Calculated properties

TiCoGe (P6_3/mmc, hexagonal) by HISS (remark: doubtful: a missing or small moment may come from starting with too little spin, or none; without LO-TO splitting) -> highest-frequency Γ mode without LO–TO splitting 381 cm⁻¹
SnGeSe3 (R-3, rhombohedral) by rVV10 -> calculated density 5.300 g/cc, average nearest-neighbor distance 2.699 Å, a-axis lattice constant 6.866 Å, c lattice constant 19.72 Å, ⟨dNN⟩ (Se site, 3-fold coordination) 2.773 Å
ordered Mg0.5Zn0.5S0.875Se0.125 (P3m1, trigonal) by PET-OMat-S (machine-learned potential) -> formation enthalpy -1.1 eV/atom
ordered Ba2AsBr0.5I0.5 (R-3m, rhombohedral) by AM05 -> electron effective mass m* 0.47 m₀
YAgSSe (Cmm2, orthorhombic), uniaxially strained by +2.25% along [010] by PBEsol (remark: doubtful) -> orientationally averaged electronic relative permittivity εr,∞ 9.115, orientationally averaged refractive index in the long-wavelength limit 3.019
Pd5Sn7 (I4mm, tetragonal) by PBEsol -> atomic volume 21 Å³ per atom
ScNbGe (P4/nmm, tetragonal) by PBEsol+DMFT -> largest persistent d-electron local moment in the paramagnet 0.096 μ_B, largest instantaneous d-shell magnetic moment 1.723 μ_B, mass enhancement m*/m 1.040
Y2ZnPd3 (R-3m, rhombohedral) by MS1 -> formation enthalpy -0.8 eV/atom
Si4C3Ge (I-42m), -0.5% uniaxial strain along [110] by HSE06 -> a-axis lattice constant 4.645 Å, c lattice constant 9.214 Å, calculated density 3.692 g/cc, average nearest-neighbor distance 1.960 Å, d_min(Si–first shell) 1.906 Å, largest Si–ligand distance in the first coordination shell 1.961 Å
CsLiZnSe2 (I-4m2, tetragonal) by HISS+SOC -> computed band gap Eg 3.2 eV
WSi5C6 (P3m1) by AM05 -> atomic volume 11 Å³ per atom
ordered TlI0.5Cl0.5 (Amm2, orthorhombic), (001) biaxial strain, ε = -0.5% by r2SCAN+rVV10 -> lowest zone-centre optic mode frequency (negative when imaginary) 12.68 cm⁻¹
zinc-blende CdTe (F-43m) by OFR2 -> atomic volume 34 Å³ per atom; vs measured: volume 34.01 Å³/atom (diffraction)
YScSi (P4/nmm, tetragonal) by HSEsol -> C33 203.8 GPa, C44 59.71 GPa, VRH Poisson's ratio 0.204, vL (polycrystal) 6.475 km s⁻¹, vt (polycrystal) 3.947 km s⁻¹, elastic-constant Debye temperature TD 461.4 K
Ca2AlTaO6 (Fm-3m, cubic) by DD-RSH-CAM -> computed band gap Eg 6.4 eV
ordered AuInSe1.5S0.5 (Pm, monoclinic) by LDA -> computed band gap Eg 1.3 eV